DFT results

compound  space group  case  expt.  functional  remark  result
MgLaScCd  F-43m  -1% uniaxial strain along [100]  -  LDA  -  D(E) averaged from about 0.2 eV below to about 0.2 eV above EF 1.170 states/eV per atom; average Fermi velocity 2.635 10⁵ m/s; E_strain 0.402 meV per atom; uniaxial stress (tension positive) -0.538 GPa
ZrNbMo4  P-3m1  -  -  HSEsol  -  frequency of the lowest Γ-point optical mode (negative values denote imaginary frequencies) 164.0 cm^-1
LiRuF6  P312  +1% biaxial strain in the (11-20) plane  -  r2SCAN  -  frequency of the lowest Γ-point optical mode (negative values denote imaginary frequencies) 122.9 cm^-1
Ni2PdSn  P63/mmc  -  -  PET-OMat-S (machine-learned potential)  -  formation energy per atom -0.2 eV per atom
Sn2Pb2S3Se  Pmmm  -  -  LDA  -  formation energy per atom -0.6 eV per atom
LaCuOTe  P4/nmm  -  -  HISS  -  volume 21 Å³/atom
HgHfF6  R-3  -  -  r2SCAN  doubtful: it relaxed to a cell whose proportions differ from the given one's by over 8%  formation energy per atom -3.1 eV per atom
RbMgAsBr3Cl3  P1  -  -  sX-LDA  -  calculated Eg 3.7 eV
Li4SnSiS6  Cm  -  -  GW (G0W0@r²SCAN)  -  calculated smallest direct gap 4.490 eV
K3F2Cl  P-3m1  -  -  PET-MAD-S 1.6 (machine-learned potential)  -  frequency of the lowest Γ-point optical mode (negative values denote imaginary frequencies) 87.85 cm^-1
stannite Cu2CdSnTe4  -  +0.8% uniaxial strain along [001]  unstrained Cu2CdSnTe4 (I-42m): highest zone-centre phonon 196 cm⁻¹ (powder, Raman)  r2SCAN  without LO-TO splitting  ω_max(Γ) 186 cm^-1
ScPdAuSn  F-43m  -  -  HSE06  -  calculated Eg 0.0 eV
In3Ga2N4As  R3m  +0.75% uniaxial strain along [0001]  -  r2SCAN  -  frequency of the lowest Γ-point optical mode (negative values denote imaginary frequencies) 45.24 cm^-1
SrMgSe2  R3m  on the lattice of CaMgSe2  -  HSE06+BSE  -  refractive index n at 589 nm with electron-hole interaction 2.669
Ti3TaIn2  P4/mmm  -  -  HSE06  without LO-TO splitting  ω_max(Γ) 255 cm^-1
BeCuAgGeTe4  I-4  -  -  r2SCAN  -  D(E) averaged from about 0.2 eV below to about 0.2 eV above EF 0.144 states/eV per atom
Mg4NbSO4  I4/m  -  -  MACE-MPA-0 (machine-learned potential)  -  highest phonon frequency at q = 0 for the cell used in the calculation 474.5 cm^-1; alloy formation enthalpy from the I4/m parent compounds Mg4NbO5 and Mg4NbS5 153.6 meV per atom
Cs2ScInI4Br2  P-1  -  -  AM05  doubtful  conduction-band effective mass 2.81 m0
KGaSe2  C2/c  -  -  LDA  doubtful: it relaxed to a cell whose proportions differ from the given one's by over 8%  conduction-band effective mass 0.66 m0
MgLu3N  Pm-3m  -  -  PET-OMAD-S (machine-learned potential)  -  aggregate compressional wave velocity VP 4.189 km/s; polycrystalline transverse sound velocity 2.454 km/s; Debye temperature from elastic constants 296.8 K
ZrCuIn  P63/mmc  -  -  r2SCAN  -  volume 18 Å³/atom
Hf3SSe5  P3m1  -  -  rVV10  -  formation energy per atom -1.3 eV per atom
Pb2TeSe4S2  C2  -  -  LDA  -  frequency of the lowest Γ-point optical mode (negative values denote imaginary frequencies) 49.62 cm^-1
InSbSTe2  C2/m  -  -  HSE06+D3(BJ)  doubtful  hole effective mass (harmonic mean over directions) 0.528 m0